{"compound": "Cu1 Ga1 I4", "space_group": "#82", "experiment": "volume = 35.91 Å³/atom (diffraction)", "method": "DFT (LDA)", "volume [Å³ per atom]": 32.7}
{"compound": "N1 O1 P1", "space_group": "#88", "experiment": "N1 O1 P1 (cristobalite-type, I-42d): bulk modulus = 80 GPa (298 K, rough Birch-Murnaghan fit to all P-V data, including above the 12-20 GPa transition, synchrotron X-ray diffraction compression)", "method": "r²SCAN, Reuss's bound at 300 K", "Reuss bulk modulus at 300 K by r2SCAN [GPa]": 11.3}
{"compound": "cubic Cu2O(SeO3)", "experiment": "saturation moment per atom = 0.151 μB (single crystal, 5 K, magnetometry)", "method": "r²SCAN+U", "magnetic moment [μB per atom]": 0.14}
{"compound": "Nd2BiO2", "space_group": "I4/mmm", "method": "DFT-PBEsol", "volume [Å³ per atom]": 21.8}
{"compound": "Cd1 In1 Ni2", "space_group": "#225", "method": "DFT-r2SCAN", "density [g/cm³]": 9.63, "energy above competing phases [meV/atom]": 83, "cohesive energy [eV/atom]": 3.22, "states at Fermi level [per eV per atom]": 0.53}
{"compound": "TaNb2B2", "space_group": "P4/mbm", "method": "DFT-r2SCAN", "formation energy [eV per atom]": -0.73}
{"compound": "Be1 Co2 O4", "space_group": "#227", "method": "DFT-r2SCAN", "density [g/cm³]": 5.62, "energy above competing phases [meV/atom]": 18, "cohesive energy [eV/atom]": 5.30}
{"compound": "Bi3 In1 Pb3 Te8(11-23)", "space_group": "#166", "method": "r²SCAN+rVV10", "surface energy [J/m²]": 0.31}
{"compound": "Cu4 S5 Si1", "space_group": "#82", "method": "DFT-r2SCAN", "volume [Å³ per atom]": 17.4}
{"compound": "Y3ThN4", "space_group": "Pm-3m", "system": "(100) surface", "method": "DFT-r2SCAN", "surface energy [J/m²]": 1.11}
{"compound": "Be2 N3 Ta1", "space_group": "#9", "method": "DFT-r2SCAN", "volume [Å³ per atom]": 9.7}
{"compound": "Ca2 Sb1 Se7 Y6", "space_group": "#225", "method": "DFT-r2SCAN", "formation energy [eV per atom]": -2.00}
{"compound": "Ge1 N2 Ti3(10-12)", "space_group": "#194", "method": "DFT-r2SCAN", "work function [eV]": 3.52}
{"compound": "BaSnS3", "space_group": "Pnma", "experiment": "BaSnS3 (monoclinic): density = 4.14 g/cm³ (experimental)", "method": "HSE06+D3", "theoretical least direct gap [eV]": 1.97, "theoretical band gap with spin-orbit coupling [eV]": 1.72, "density [g/cm³]": 5.00, "energy above competing phases [meV/atom]": -31}
{"compound": "As1 La1 O4", "space_group": "#141", "method": "DFT-r2SCAN", "magnetic moment [μB per atom]": 0.00}
{"compound": "Al6 Cu1 Ge2", "space_group": "#189", "method": "DFT-r2SCAN", "ratio of the second-greatest to the greatest of the three principal plasma energies": 0.81, "share of sunlight that a flat surface absorbs [%]": 23, "transmittance of daylight through a film 10 nm thick [%]": 8, "plasmonic quality −ε1/ε2 at 633 nm": 0.37, "reflectance at 633 nm [%]": 71, "contrast of the reflectance between polarisations at 633 nm [points]": 4}
{"compound": "Al10 C10 Ca4 Mg1", "space_group": "#164", "method": "DFT-r2SCAN", "formation energy [eV per atom]": -0.32}
{"compound": "C1 Hf1 N1 Ta1(10-10)", "space_group": "#164", "method": "DFT-r2SCAN", "work function [eV]": 3.34}
{"compound": "Al4 Mg1 Te7", "space_group": "#4", "method": "HSEsol", "theoretical least direct gap [eV]": 2.09, "theoretical band gap with spin-orbit coupling [eV]": 1.66, "density [g/cm³]": 4.65, "energy above competing phases [meV/atom]": 58}
{"compound": "Cu2 Ge1 S1 Te2", "space_group": "#44", "method": "DFT-r2SCAN", "magnetic moment [μB per atom]": 0.00}
{"compound": "Se2 Te1 Zr1", "space_group": "#31", "method": "DFT-HSE06", "theoretical band gap [eV]": 0.79}
{"compound": "O4 Ta1 Ti1", "space_group": "#113", "method": "r²SCAN+U", "shear modulus [GPa]": 103, "Young's modulus [GPa]": 269}
{"compound": "monoclinic SrAl2O4", "method": "a photodiode's simulation (drift-diffusion, with HSE06's gap and AMSET on r²SCAN's bands)", "photodiode bandwidth [GHz]": 0.09, "bandwidth-efficiency product [GHz]": 0.04, "saturation current density [A/cm²]": 29.6, "quantum efficiency at 193 nm [%]": 47}
{"compound": "Co1 Hf2 Rh1 Sb2", "space_group": "#122", "method": "DFT-r2SCAN", "density [g/cm³]": 10.87, "energy above competing phases [meV/atom]": 13, "cohesive energy [eV/atom]": 5.53}